At the SevenNet-0 (machine-learned potential) level, monteponite (cadmium oxide) shows a volume of 13.7 Å3/atom. In the lab, CdO (Fm-3m) shows a volume of 12.95 Å³/atom (diffraction). At the DFT (r2SCAN) level, Li2CrO4 (lithium chromate) (No. 63) shows a volume of 10.7 Å3/atom. In the lab, Li2CrO4 (R-3) shows a volume of 12.68 Å³/atom (diffraction).